Simulation summary

Within LDA, orthorhombic C₃Ge₃Si₂ in Fmm2 (remark: doubtful: it includes the strain energy of another functional's geometry) is found to have a ΔEf of 0.33 eV per atom. Within TPSS, rhombohedral BeCdS₄Zn₂ in R3m (ε_biax = +1.5% in the (0001) plane) is found to have a calculated direct band gap of 1.977 eV. CaGaSi in Imma was studied in PET-OMAD-S (machine-learned potential), where its mean atomic volume equals 18.8 Å³/atom. orthorhombic CdHg₃Se₅Zn in Imm2 (at p = 2 GPa) was studied in Stillinger-Weber (force field) (remark: without LO-TO splitting), where its top zone-centre optical mode equals 311 cm⁻¹. trigonal Ag₂Se₂Sr in P3̄m1 was studied in SevenNet-0 (machine-learned potential), where its bulk modulus equals 46 GPa. Within PBEsol, hexagonal C₂GeV₄Zn in P6̄m2 is found to have a ΔEf of -0.50 eV per atom. cubic BaMnO₆SrTe in F4̄3m was studied in HSE12s (remark: not the ground state), where its mean atomic volume equals 13.3 Å³/atom. tetragonal CaIrSn in P4/nmm was studied in PET-OMat-S (machine-learned potential), where its lowest optical phonon frequency at Γ (imaginary shown as negative) equals 80.75 cm⁻¹. orthorhombic ordered In₀.₅Ga₀.₅As in Pmn2₁ was studied in PBEsol (remark: without LO-TO splitting), where its top zone-centre optical mode equals 250 cm⁻¹. LuWO4 in P2/c (+2.4% biaxial strain in the (010) plane) was studied in MACE-MPA-0 (machine-learned potential), where its lowest optical phonon frequency at Γ (imaginary shown as negative) equals 79.35 cm⁻¹. tetragonal AsCu₄ in I4/m was studied in HSE12, where its mean atomic volume equals 12.9 Å³/atom. monoclinic copper germanium sulfide (ε_biax = +1% in the (010) plane) was studied in HSE06, where its mean atomic volume equals 18.9 Å³/atom. Within r2SCAN+D3(BJ)+SOC, rhombohedral tantalum hemicarbide in R3̄m is found to have a DOS within ~0.2 eV of EF of 0.481 states/eV per atom and a ⟨vF⟩ of 3.516 10⁵ m/s. Within rVV10, triclinic BrClHfS₂ in P1 is found to have a ΔEf of -1.45 eV per atom. C38-type manganese aluminum germanide (at p = 20 GPa) was studied in HSEsol, where its calculated band gap equals 0.00 eV. Measurements on MnAlGe (P4/nmm) at ambient pressure find a band gap of 0 eV (metallic, no gap). Within r²SCAN, rhombohedral Ba₃In₄O₉ in R3 is found to have a mean atomic volume of 15.4 Å³/atom.